Calculated properties

r2SCAN+rVV10 predicts that the Ti-Re-Hg compound Ti2ReHg in P4/mmm has a calculated energy band gap of 0.00 eV. r2SCAN meta-GGA predicts that B20 RuSi has a LTC in the direction of easiest heat flow at 300 K from the phonon Boltzmann equation at the r2SCAN level of 15.96 W/m-K. r2SCAN+rVV10 predicts that anti-Ruddlesden-Popper Sr4Sb2O has a volume per atom of 30.3 Å3/atom. Meep, on r2SCAN+rVV10 predicts that the niobium selenide Nb5Se8 in C2/m has a polarization extinction ratio (PER) of the wire grid at 193 nm of 22.3 dB and a transmittance of the wire-grid polariser at a wavelength of 193 nm of 29 %. HSE06 hybrid DFT predicts that Ba3Si2B6O16 in P-1 has a calculated min. direct gap of 7.47 eV. As measured, Os (P63/mmc) has a shear modulus of 275.2 GPa (single crystal, Hill average of measured single-crystal constants) and a Young's modulus of 675.2 GPa (single crystal, Hill average of measured single-crystal constants). r2SCAN meta-GGA predicts that Os in Fm-3m has a shear modulus of 254 GPa and an E of 634 GPa. r2SCAN meta-GGA gives Mn3PaO6 in P1 a mass density of 6.70 g/cm^3, a formation energy ΔEcp relative to the most competing phases of 90 meV per atom and a cohesive energy of 5.89 eV per atom. the Bethe-Salpeter equation for an X-ray absorption spectrum (on r2SCAN's bands) gives the yttrium indium oxide YInO3 in Pnma (remark: at one of O's 2 sites) a Bethe–Salpeter O 1s photoabsorption cross section at the lowest-energy peak of 2.08 Mb. r2SCAN meta-GGA predicts that the Co-Sn compound CoSn2 in I4/mcm has a TDDFT reflectance at 58.4 nm of 2 %, a TDDFT reflectance at 30.4 nm of 0.62 %, an absorption length at 58.4 nm (TDDFT) of 31.4 nm and an absorption length at 30.4 nm (TDDFT) of 15.4 nm. r2SCAN meta-GGA gives GaTa3O9 in Pmma a ΔEf of -2.81 eV per atom. r2SCAN meta-GGA gives a (1 0 2)-oriented surface of silver zinc aluminum selenide AgZn2AlSe4 in I-42m a surface formation energy of 0.43 J m-2. Boltzmann equation in r2SCAN+rVV10, with Cd's mass set to 24.3 predicts that ordered Mg0.5Cd0.5SiP2 in I-4 (temperature: 300, grain: 50, mass of: Cd, mass: 24.3) has a wave-like tunneling fraction of the lattice thermal conductivity at 300 K from the Boltzmann transport equation in r2SCAN with the mass of one element altered of 0.54 %, a four-phonon scattering fraction for heat-carrying modes at 300 K from the Boltzmann transport equation with r2SCAN and an altered atomic mass for one element of 8.1 %, a phonon mean free path at 50% cumulative lattice thermal conductivity at 300 K (BTE, r2SCAN, one element's mass changed) of 221.6 nm, a κL along a at 300 K (BTE, r2SCAN, one element's mass modified) of 25.76 W/m-K, a κL along b at 300 K (r2SCAN, phonon BTE, modified mass for one element) of 25.76 W/m-K and a lattice thermal conductivity along the c axis at 300 K (BTE, r2SCAN, one element's mass modified) of 26.12 W/m-K. r2SCAN meta-GGA predicts that the zirconium oxide Zr3O in R-3c has a width of the photon-energy range with indefinite permittivity of 0.00 eV, a CIELAB chroma C*ab of 3, a perceptual lightness L* of 78, an a* value of 0.00, a CIE 1976 colour parameter b* of 3 and a minimum principal-axis plasma energy ħω_p,min of 1.78 eV. r2SCAN meta-GGA predicts that the Zr-Co-In compound Zr4Co2In5 in P2/m has a mass density of 7.86 g/cm^3, a formation energy ΔEcp relative to the most competing phases of -8 meV per atom, a cohesive energy of 4.42 eV per atom and a density of states at the Fermi level of 0.34 per eV per atom. r2SCAN meta-GGA predicts that Fe7InN2 in Fm-3m has a ΔEf of 0.00 eV per atom. r2SCAN meta-GGA gives the yttrium carbide Y3C5 in P4/mmm a mass density of 4.53 g/cm^3, a formation energy ΔEcp relative to the most competing phases of 93 meV per atom, a cohesive energy of 6.67 eV per atom and a density of states at the Fermi level of 0.19 per eV per atom.